Calculated properties

crystal; space group; system; method; remark; result; measured
cubic TiBaO3; Pm-3m; biaxial ε∥ = -2%, (111) plane; GW (G0W0@PBEsol); -; computed band gap Eg 3.13 eV; unstrained TiBaO3 (Pm-3m): band gap = 3.41 eV (thermal gap from high-temperature equilibrium conductivity (above 600 C), conductivity minimum vs PO2)
D023 ZrAl3; I4/mmm; -; PBEsol; -; cell volume per atom 17.1 A^3/atom; volume = 17.34 Å³/atom (diffraction)
TiIn3O6 (titanium indium oxide); R3; -; PBE; -; "cell parameter a 5.519 Å; cell length c 14.58 Å; volumetric mass density 6.327 g/cm^3; average nearest-neighbor distance 2.078 Å"; -
LaYN2 (lanthanum yttrium nitride); P-6m2; at 5 GPa; revPBE; -; computed band gap Eg 0.15 eV; -
Sb2Se2Te; -; sheet; revPBE+SOC; -; reciprocal of the direction-averaged inverse hole effective mass 0.490 m_e; -
ordered Nb0.5Ta0.5W; P2/m; biaxial ε∥ = -1.6%, (001) plane; MS2; -; "DOS within ~0.2 eV of EF 0.677 states/eV per atom; mean Fermi velocity ⟨vF⟩ 5.885 10⁵ m/s"; -
Cu3In5Sn3Sb (copper indium tin antimonide); Amm2; uniaxial [010] strain of +0.8%; revPBE+D3(BJ); -; DOS within ~0.4 eV of EF 0.406 states/eV per atom; -
CoAl3 intermetallic; Pm-3m; -; PBEsol; without LO-TO splitting; highest phonon wavenumber at q = 0 (without LO–TO splitting) 407 cm-1; -
TaNbO5 (tantalum niobium oxide); Pm; -; LDA; -; computed band gap Eg 1.71 eV; -
Mo2Re2ZnAl; Cm; +3.6% biaxial strain in the (100) plane, other dimensions held; revPBE; -; DOS within ~0.2 eV of EF 0.580 states/eV per atom; -
TiMoS4 (titanium molybdenum sulfide); P2/m; -; PBE+D3(BJ); -; cell volume per atom 17.8 A^3/atom; -
Fe4CoPd5; P4/mmm; -; LDA; -; computed band gap Eg 0.00 eV; -
LaN3O6; R3m; -2.4% biaxial strain in the (0001) plane; PBEsol; -; "energy relative to the unstrained structure 4.065 meV per atom; mean in-plane stress (negative in compression) -1.936 GPa"; -
cubic FeKRb2F6; -; -; TASK; -; computed band gap Eg 3.70 eV; -
SrSi6N8; Imm2; +4.5% [001]/[100] shear strain; PBEsol; doubtful; electron effective mass m* 1.29 m_e; -
ordered Sn0.625Ge0.375O; Cm; -; rVV10; -; computed band gap Eg 1.63 eV; -